- SnHf2SiO8 (I-4m2, no. 119), (100) in-plane biaxial strain of +4.5%: DFT (PBEsol) average volume per atom 13 Å³ per atom
- PtReS4 (P2/m), at 1 GPa: DFT (PBE) average DOS within approximately ±0.2 eV of the Fermi level 0.541 states/eV per atom
- MnNiAgIn (P4mm): DFT (PBE) (remark: not the ground state) average DOS within approximately ±0.2 eV of the Fermi level 0.691 states/eV per atom, mean Fermi speed 3.406 10⁵ m/s, spin polarization ratio near the Fermi energy -29.07 %, maximum spin magnetic moment on a single atom 3.614 μ_B
- Hf2TiSe6, sheet, +2% uniaxial strain in its plane, at right angles to a shortest lattice vector: DFT (PBEsol) electron work function 5.3 eV
- wurtzite indium(III) nitride (P63mc, no. 186), (10-10) in-plane biaxial strain of +2%: GFN1-xTB (tight binding) average volume per atom 18 Å³ per atom [experiment: unstrained InN (P63mc): volume 15.39 Å³/atom (diffraction)]
- pyrargyrite (silver thioantimonite), (0001) in-plane biaxial strain of -1.6%: DFT (PBEsol) out-of-plane strain ε⊥ for the (0001) orientation 2.780 %
- SnO2 (P6222): HSE06@PBE calculated bandgap energy 3.5 eV [experiment: SnO2 (phase not stated): band gap 3.5 eV (before swift heavy ion irradiation)]
- Si3C5 (P-43m, no. 215): DFT (PBE) (remark: without LO-TO splitting) maximum zone-center phonon frequency (no LO-TO splitting) 889 1/cm
- calcium indium telluride (CaIn2Te4) (I-4, no. 82): AM05 CBM effective mass 0.28 m₀
- PdAuAg6 intermetallic (P4/mmm, no. 123): MS2 (remark: doubtful: it includes the strain energy of another functional's geometry) formation enthalpy 0.0 eV atom⁻¹
- aluminum indium gallium sulfide (AlInGa2S6) (R3, no. 146), (0001) in-plane biaxial strain of +2.4%: PET-OMat-S (machine-learned potential) average volume per atom 20 Å³ per atom
- SiGe7 (P3m1, no. 156), [0001] axis strained by -4.5%, remaining dimensions unchanged: GFN1-xTB (tight binding) strain energy 21.68 meV atom⁻¹, axial stress under uniaxial loading (tensile positive) -6.593 GPa